C5H5N5O5 (C2/c): calculated and measured properties

### Volume
| source | value | notes |
|---|---|---|
| lab | 9.46 Å³/atom | 293 K, diffraction |
| r²SCAN+rVV10 | 8.91 Å³/atom | calculated |